Computed values

optB88-vdW run on chalcopyrite MgSiAs2 in I-42d, Ge substituting for As, 1 in 16 finished: total spin moment per cell = 0.997 μ_B, largest atomic spin magnetic moment = 0.244 μ_B
DFT (PBE) run on pilsenite (Bi4Te3), (11-20) face, film thickness 4.4 Å finished: calculated VBM–CBM gap = 0.0 eV
DFT (PBEsol) run on Hf3CN2 in P2_1/m finished: volume = 12 Å3/atom
DFT (PBEsol) run on silver chromium diselenide (AgCrSe2) in R3m, Rb(Ag) center, 1-in-7 replacement finished: total spin moment per cell = 21 μ_B, largest atomic spin magnetic moment = 2.994 μ_B
DFT (PBE) run on TiSiC2 in P6_3mc, As(C) center (next to 1 Si and 3 Ti), 1-in-16 replacement finished: cell parameter a = 3.258 angstrom, cell parameter along the c axis = 10.72 angstrom, average of the 4 shortest interatomic distances from the doping site = 2.337 angstrom, relative change in volume per atom = 4.183 %
DFT (PBEsol) run on thorium oxyselenide (ThOSe) in P4/nmm, As(Se) center, 1-in-8 replacement finished: calculated largest energy gap near the Fermi level = 0.300 eV, calculated highest occupied to lowest unoccupied eigenvalue gap = 0.000 eV [measured: undoped ThOSe (P4/nmm): band gap = 1.65 eV (single crystal, single-crystal optical absorption)]
PBE+D4 run on ordered In0.5Ga0.5S in R3m, free-standing 2D crystal, 1 layer thick (remark: doubtful) finished: E_vac − E_CBM = 4.5 eV
DFT (PBE) run on MnP-type nickel monosilicide(001) surface in Pnma, film thickness 5.6 Å finished: average nearest-neighbor distance = 2.257 angstrom, vertical distance between the film's topmost and bottommost nuclei = 4.212 angstrom, shortest interatomic contact = 2.242 angstrom
vdW-DF-cx run on Ba3Al2Si2 in Immm, (010) surface, 10.2 Å film finished: DOS within ~0.2 eV of EF = 0.630 states/eV per atom
PET-OMAD-S (machine-learned potential) run on ordered ZnS0.8Se0.2 in Cm finished: min. optical phonon freq. at Γ (imag. as negative) = 64.69 1/cm
MACE-MPA-0 (machine-learned potential) run on CoRuCu2Al8 in I4/mmm finished: bulk modulus = 114 GPa
DFT (PBEsol) run on nickel orthosilicate spinel, In(Si) center, 1-in-4 replacement finished: total spin moment per cell = 15.03 μ_B, largest atomic spin magnetic moment = 1.518 μ_B
HSE06 hybrid DFT run on Hf3S4Se2, neutral S(Se) center (site 1 of 2) in a sheet, 27-atom simulation cell finished: E_vac − E_CBM = 4.7 eV
DFT (PBE) run on SnSi2O6 in C2, neutral Si(Sn) center, 36-atom simulation cell finished: avg. 1NN radial relaxation around the defect (+ outward, − inward) = -0.318 angstrom, maximum host-atom displacement Δr_max = 0.403 angstrom
MACE-MPA-0 (machine-learned potential) run on ZnSnSb2 in R3m, (11-20) surface, 6.7 Å film finished: surface energy per unit area = 0.3 J m-2
HSE06+D3(BJ) run on CaZn3O4 in R3m, F(O) center (site 2 of 4), 25% F doping finished: calculated largest energy gap near the Fermi level = 1.271 eV, calculated highest occupied to lowest unoccupied eigenvalue gap = 0.000 eV
PBE+D3(BJ) run on BiSbSeTe2 in R3m finished: volume = 30 Å3/atom
DFT (PBEsol) run on MgAl2 in P-3m1 finished: cell parameter a = 2.976 angstrom, cell parameter along the c axis = 14.21 angstrom, calculated density = 2.384 g/cm^3, average nearest-neighbor distance = 2.860 angstrom, shortest interatomic contact = 2.786 angstrom
DFT (PBEsol) run on Ag2Sb2TeSe3 in I4/mmm (remark: doubtful: the cell and its end members may not have kept one structure) finished: mixing energy relative to AgSbTe2 and AgSbSe2 in the P4/mmm structure = -2.538 meV/atom
DFT (PBEsol) run on Mg6GaSb in Pmm2, Si(Sb) center, 1-in-4 replacement finished: DOS within ~0.4 eV of EF = 0.432 states/eV per atom
DFT (PBE) run on BaCa5 in C2/m finished: shortest interatomic contact = 3.913 angstrom
vdW-DF-cx run on YInN2 in P4/mmm, (110) surface, 9.6 Å film finished: E_vac − EF = 3.6 eV
SevenNet-0 (machine-learned potential) run on NaLiTaNbO6 in R3 finished: bulk modulus = 68 GPa
r2SCAN+rVV10 run on Ga3SeS2 in C2/m, free-standing 2D crystal, 1 layer thick finished: cleavage energy = 0.2 J m-2
PET-MAD-S 1.6 (machine-learned potential) run on cesium hexafluorostannate (Cs2SnF6) in P-3m1 finished: ΔEf = -3.0 eV/atom
vdW-DF-C09 run on GeSb2Se4 in R-3m, (11-20) surface, 5.8 Å film (remark: doubtful) finished: DOS within ~0.2 eV of EF = 0.467 states/eV per atom
revPBE run on Ga5Sb2P2As in P1 (remark: doubtful: it includes the strain energy of another functional's geometry) finished: ΔEf = -0.3 eV/atom
DFT (PBE) run on SiGe3N4O2 in P1 (remark: doubtful: it includes the strain energy of another functional's geometry) finished: ΔEf = -0.7 eV/atom
optB88-vdW run on ordered Mo0.25W0.75Te2 in Pm, neutral V(Te) center (site 4 of 8), 24-atom simulation cell finished: DOS within ~0.4 eV of EF = 0.392 states/eV per atom
MACE-MPA-0+D3(BJ) (machine-learned potential) run on Hf4TiSnS12 in P-1, free-standing 2D crystal, 1 layer thick finished: ΔEf = -1.3 eV/atom
DFT (PBEsol) run on TiSn2S5Se in P3m1, Cl(S) center (site 2 of 5), 1-in-20 replacement finished: calculated highest occupied to lowest unoccupied eigenvalue gap = 0.000 eV
r2SCAN meta-GGA run on HfPtSi2(010) surface in Pmc2_1, film thickness 20.4 Å finished: E_vac − EF = 3.5 eV